First-principles data

compound, space group, case, theory, cell volume per atom [A^3/atom], experimental value
CuSrSi3, #107, -, OFR2, 17.7, -
KPS2, P-3m1, -, SCAN, 21.4, -
ordered NbAs0.125P0.875, #35, at 3 GPa, SevenNet-0 (machine-learned potential), 16.2, -
ordered Na0.5Li1.5BeTe0.5S1.5, #8, -, HISS, 18.4, -
PbCa2SrTeSe3, #6, -, optB88-vdW, 30.2, -
Ti3C, #65, -, PBEsol, 14.1, -
HfV2SiC4, P3m1, -, HSE12, 12.0, -
ZnIn2Se4, I-4, -, PBEsol, 26.5, volume 26.60 Å³/atom (diffraction)
Ag2HgSiS2Se2, Fmm2, -, PET-OMAD-S (machine-learned potential), 23.4, -
ordered Mg0.5Hg0.5Te, #156, -, MS-PBEl, 35.0, -
ScCdAsS, #160, -, r2SCAN, 26.9, -
Cu2Au2Ag, C2/c, +0.75% biaxial strain in the (001) plane, HSE06, 15.6, -
Te4As3PCl4, #156, -, PBEsol+D3, 25.5, -
ZrSe3 (zirconium triselenide), #11, -2% uniaxial strain parallel to [010], HSE06+D3(BJ), 22.2, unstrained ZrSe3 (P21/m): volume 23.74 Å³/atom (diffraction)
Pd3Nb, #194, -, r²SCAN+SOC, 15.3, Pd3Nb (I4/mmm): volume 14.90 Å³/atom (diffraction)
Ca2FeWO6, Fm-3m, -, r2SCAN, 11.9, -